First-principles data

formula & symmetry & system & functional & atomic volume [Å^3/atom] & measured \\
\hline
δ′-Ti₂N & - & - & GFN1-xTB (tight binding) & 12.2 & volume 12.58 Å³/atom (diffraction) \\
ordered MgCuAs₀.₇₅P₀.₂₅ & I4mm, no. 107 & - & MACE-MPA-0 (machine-learned potential) & 16.3 & - \\
Al₂GaIn₃N₆ & P3m1, no. 156 & +2.4% equibiaxial strain in (0001) & PET-OMAD-S (machine-learned potential) & 13.5 & - \\
ordered Cd₀.₂Hg₀.₈S₀.₂Se₀.₈ & Imm2, no. 44 & - & DFT-r2SCAN & 28.7 & - \\